TiY₂SiO₇ (space group Cm) (gap: HSE06, wavelength: 589, thickness: 500) was studied in an independent-particle absorption spectrum (r2SCAN, shifted to HSE06's gap), where its theoretical absorption onset relative to the band gap equals 0.12 eV, its n(589 nm) equals 1.84 and its birefringence (λ = 589 nm) equals 0.031.
Within r²SCAN, Sr₃AsP (space group R-3) (gap: own, wavelength: 589, thickness: 500) is found to have a theoretical absorption onset relative to the band gap of 0.19 eV, a theoretical Kane parameter Ep for the transition across the lowest direct bandgap of 2.25 eV, a variation of the optical absorption onset with polarisation of 0.20 eV, an absorption coefficient at 589 nm of 32.89 per μm and a photovoltaic efficiency limit for an absorber thickness of 500 nm of 25.7 %.
NbS₂ICl (space group P-1) (gap: HSE06, wavelength: 1550, thickness: 500) was studied in an independent-particle absorption spectrum (r2SCAN, shifted to HSE06's gap), where its theoretical absorption onset relative to the band gap equals 0.51 eV, its variation of the optical absorption onset with polarisation equals 0.52 eV, its absorption coefficient at 1550 nm equals 0.00 per μm, its photovoltaic efficiency limit for an absorber thickness of 500 nm equals 9.7 %, its n(1550 nm) equals 2.54 and its birefringence (λ = 1550 nm) equals 0.252.
YLiSe₂ (space group Cm) (gap: HSE06, wavelength: 589, thickness: 500) was studied in an independent-particle absorption spectrum (r2SCAN, shifted to HSE06's gap), where its theoretical absorption onset relative to the band gap equals 1.68 eV, its n(589 nm) equals 2.65 and its birefringence (λ = 589 nm) equals 0.092.
Within an independent-particle absorption spectrum (r2SCAN+rVV10, shifted to HSE06's gap), Ag₂Te₃ (space group C2) (gap: HSE06, wavelength: 2000, thickness: 500) is found to have a theoretical absorption onset relative to the band gap of 0.26 eV, a n(2000 nm) of 4.39 and a birefringence (λ = 2000 nm) of 1.957.
BeCsAs (space group Imma) (gap: HSE06, wavelength: 589, thickness: 500) was studied in an independent-particle absorption spectrum (r2SCAN, shifted to HSE06's gap), where its theoretical absorption onset relative to the band gap equals 0.42 eV, its variation of the optical absorption onset with polarisation equals 0.52 eV, its absorption coefficient at 589 nm equals 0.05 per μm, its photovoltaic efficiency limit for an absorber thickness of 500 nm equals 10.4 %, its n(589 nm) equals 2.67 and its birefringence (λ = 589 nm) equals 0.632.
In₂TeSe₂ (space group I4₁md) (gap: own, wavelength: 589, thickness: 500) was studied in GGA-PBEsol, where its theoretical absorption onset relative to the band gap equals 0.07 eV, its theoretical Kane parameter Ep for the transition across the lowest direct bandgap equals 4.60 eV, its variation of the optical absorption onset with polarisation equals 0.51 eV, its absorption coefficient at 589 nm equals 5.51 per μm, its photovoltaic efficiency limit for an absorber thickness of 500 nm equals 29.9 % and its n(589 nm) equals 3.28.
As measured, AgGaTe2 (I-42d) has a refractive index of 3 (infrared refractive index) and a size of the birefringence of 0.017 (at 15000 nm). Within an independent-particle absorption spectrum (r2SCAN+rVV10, shifted to HSE06's gap), chalcopyrite silver gallium ditelluride (gap: HSE06, wavelength: 589, thickness: 500) is found to have a theoretical absorption onset relative to the band gap of 0.16 eV, a variation of the optical absorption onset with polarisation of 0.17 eV, an absorption coefficient at 589 nm of 7.58 per μm, a photovoltaic efficiency limit for an absorber thickness of 500 nm of 29.1 %, a n(589 nm) of 3.72 and a birefringence (λ = 589 nm) of 0.004.
Na₃SBr (space group Pm-3m) (gap: HSE06, wavelength: 589, thickness: 500) was studied in an independent-particle absorption spectrum (r2SCAN, shifted to HSE06's gap), where its theoretical absorption onset relative to the band gap equals 0.01 eV, its variation of the optical absorption onset with polarisation equals 0.00 eV, its absorption coefficient at 589 nm equals 0.00 per μm, its photovoltaic efficiency limit for an absorber thickness of 500 nm equals 0.8 % and its Abbe number (νd) equals 17.8.
TaRb₃O₄ (space group Pnma) (gap: HSE06, wavelength: 420, thickness: 500) was studied in an independent-particle absorption spectrum (r2SCAN+rVV10, shifted to HSE06's gap), where its theoretical absorption onset relative to the band gap equals 0.70 eV, its n(420 nm) equals 1.71 and its birefringence (λ = 420 nm) equals 0.002.
SnNa₂I₄ (space group P-1) (gap: HSE06, wavelength: 589, thickness: 500) was studied in an independent-particle absorption spectrum (r2SCAN, shifted to HSE06's gap), where its theoretical absorption onset relative to the band gap equals 0.03 eV, its n(589 nm) equals 2.45 and its birefringence (λ = 589 nm) equals 0.506.
ThTe₂Br₂ (space group P-1) (gap: HSE06, wavelength: 589, thickness: 500) was studied in an independent-particle absorption spectrum (r2SCAN, shifted to HSE06's gap), where its theoretical absorption onset relative to the band gap equals 0.11 eV, its variation of the optical absorption onset with polarisation equals 0.98 eV, its absorption coefficient at 589 nm equals 7.00 per μm, its photovoltaic efficiency limit for an absorber thickness of 500 nm equals 22.1 %, its n(589 nm) equals 2.72 and its birefringence (λ = 589 nm) equals 0.783.
Ag3B6O10I (space group R3m) (gap: HSE06, wavelength: 532, thickness: 500) was studied in an independent-particle absorption spectrum (r2SCAN, shifted to HSE06's gap), where its theoretical absorption onset relative to the band gap equals 0.72 eV, its variation of the optical absorption onset with polarisation equals 0.02 eV, its absorption coefficient at 532 nm equals 0.00 per μm, its photovoltaic efficiency limit for an absorber thickness of 500 nm equals 0.0 %, its n(532 nm) equals 1.90 and its birefringence (λ = 532 nm) equals 0.094.
Sn₂OF₂ (space group C2/m) (gap: G0W0, wavelength: 589, thickness: 500) was studied in an independent-particle absorption spectrum (r2SCAN, shifted to G0W0's gap), where its theoretical absorption onset relative to the band gap equals 0.12 eV, its n(589 nm) equals 2.00 and its birefringence (λ = 589 nm) equals 0.156.
Within an independent-particle absorption spectrum (r2SCAN+rVV10, shifted to HSE06's gap), Li₂GeTe₂ (space group Pmn2₁) (gap: HSE06, wavelength: 1550, thickness: 500) is found to have a theoretical absorption onset relative to the band gap of 0.05 eV, a n(1550 nm) of 4.12 and a birefringence (λ = 1550 nm) of 1.241.
Within an independent-particle absorption spectrum (r2SCAN+rVV10, shifted to HSE06's gap), KAuS2 (space group C2/m) (gap: HSE06, wavelength: 450, thickness: 500) is found to have a theoretical absorption onset relative to the band gap of 1.11 eV, a n(450 nm) of 3.21 and a birefringence (λ = 450 nm) of 2.219.
Within an independent-particle absorption spectrum (PBEsol, shifted to HSE06's gap), ScYS₃ (space group Cmcm) (gap: HSE06, wavelength: 589, thickness: 500) is found to have a theoretical absorption onset relative to the band gap of 1.15 eV, a n(589 nm) of 3.16 and a birefringence (λ = 589 nm) of 0.182.
Hf(CN₂)₂ (hafnium carbodiimide) (space group C2/c) (gap: HSE06, wavelength: 589, thickness: 500) was studied in an independent-particle absorption spectrum (r2SCAN+rVV10, shifted to HSE06's gap), where its theoretical absorption onset relative to the band gap equals 0.41 eV, its n(589 nm) equals 2.14 and its birefringence (λ = 589 nm) equals 0.922.
Within an independent-particle absorption spectrum (r2SCAN, shifted to G0W0's gap), ordered ZrSe₁.₅S₀.₅ (space group R-3m) (gap: G0W0, wavelength: 1550, thickness: 500) is found to have a theoretical absorption onset relative to the band gap of 0.09 eV and a variation of the optical absorption onset with polarisation of 0.12 eV.
Within an independent-particle absorption spectrum (r2SCAN+rVV10, shifted to HSE06's gap), BeAg₂GeTe₄ (space group I-4) (gap: HSE06, wavelength: 589, thickness: 500) is found to have a theoretical absorption onset relative to the band gap of 0.35 eV, a variation of the optical absorption onset with polarisation of 0.18 eV, an absorption coefficient at 589 nm of 43.69 per μm, a photovoltaic efficiency limit for an absorber thickness of 500 nm of 23.4 %, a n(589 nm) of 3.53 and a birefringence (λ = 589 nm) of 1.184.
In the lab, CdGeP2 (I-42d) shows a refractive index of 3.15 (chalcopyrite, at 10600 nm) and a size of the birefringence of 0.0551 (at 850 nm, optically positive, prism). Within an independent-particle absorption spectrum (r2SCAN, shifted to HSE06's gap), chalcopyrite cadmium germanium diphosphide (gap: HSE06, wavelength: 589, thickness: 500) is found to have a theoretical absorption onset relative to the band gap of 0.20 eV, a n(589 nm) of 3.77 and a birefringence (λ = 589 nm) of 0.031.
ScSBr (space group Pmmn) (gap: G0W0, wavelength: 589, thickness: 500) was studied in an independent-particle absorption spectrum (r2SCAN, shifted to G0W0's gap), where its theoretical absorption onset relative to the band gap equals 0.20 eV, its n(589 nm) equals 2.21 and its birefringence (λ = 589 nm) equals 0.164.
Within an independent-particle absorption spectrum (r2SCAN, shifted to HSE06's gap), GaAlSe2 (space group R3m) (gap: HSE06, wavelength: 589, thickness: 500) is found to have a theoretical absorption onset relative to the band gap of 0.59 eV, a variation of the optical absorption onset with polarisation of 1.00 eV, an absorption coefficient at 589 nm of 0.00 per μm, a photovoltaic efficiency limit for an absorber thickness of 500 nm of 10.9 %, a n(589 nm) of 2.83 and a birefringence (λ = 589 nm) of 0.007.
SnBa₃NaSb (space group Pmn2₁) (gap: G0W0, wavelength: 1064, thickness: 500) was studied in an independent-particle absorption spectrum (r2SCAN+rVV10, shifted to G0W0's gap), where its theoretical absorption onset relative to the band gap equals 0.02 eV, its n(1064 nm) equals 3.73 and its birefringence (λ = 1064 nm) equals 0.771.